Computed values

SevenNet-l3i5 (machine-learned potential) predicts that Na2 Nb1 O6 Ta1 (P4/mmm, tetragonal) has an elastic stiffness coefficient c44 of 66.80 GPa, a ν_VRH of 0.275, a polycrystalline longitudinal elastic wave velocity vl of 7.671 km s⁻¹, a transverse elastic wave velocity in the polycrystal of 4.271 km s⁻¹ and a Debye temperature ΘD from the average sound velocity of 605.9 K.
GFN1-xTB (tight binding) predicts that Al1 As3 Ga3 Sb1 (P3m1, trigonal) has a V/N of 24.5 Å^3/atom.
PBE predicts that Cu1 Mn1 O7 V2 (C2, monoclinic) has a mass per unit volume of 3.914 g/cm³, an average nearest-neighbor distance of 1.764 Å, a lattice constant a of 7.297 Å, a unit-cell parameter b of 8.180 Å, a c of 5.023 Å and a conventional-cell β of 109.9 degrees.
PBEsol predicts that C2 Si1 Ti1 (P3m1, trigonal) (P3m1 configuration, 12% heteroatomic pairs) has an E − E(P63mc ordering) of -56.13 meV atom⁻¹.
PBE gives N5 V1 W4 (P6̄m2, hexagonal) a V/N of 10.1 Å^3/atom.
PBE predicts that Dy2 Ni6 Tl3 (R3̄c, rhombohedral) has a V/N of 17.4 Å^3/atom.
When RbH2PO4 (Fdd2) is measured, the volume is 13.04 Å³/atom (diffraction). MACE-MPA-0 (machine-learned potential) predicts that orthorhombic RbH₂PO₄ (Fdd2, orthorhombic) has a V/N of 13.9 Å^3/atom.
optB88-vdW gives Hg6ZnSeTe6 (R3m) (+1% uniaxial strain along [0001]) a strain energy Es of 0.566 meV atom⁻¹ and a longitudinal stress in uniaxial tension (+) or compression (−) of 0.542 GPa.
LDA gives cubic BaFeO3 (Pm-3m) (spins ferromagnetic) an enthalpy of formation of -2.30 eV per atom.
revTPSS gives cubic TiC (remark: without LO-TO splitting) an ω_max(Γ) of 554 1/cm.
PBEsol predicts that NaLaTi2O6 (P4/mmm) has a G_VRH of 99.48 GPa, an aggregate Young's modulus Y (VRH) of 254.7 GPa, an elastic stiffness coefficient c11 of 348.0 GPa, an elastic stiffness coefficient c12 of 92.91 GPa and an elastic stiffness coefficient c13 of 128.3 GPa.
Experimentally, GeO2 (P42/mnm) has a band gap of 4.6 eV (rutile). HSE06@PBE gives tetragonal GeO₂ a calculated band-gap energy of 3.91 eV.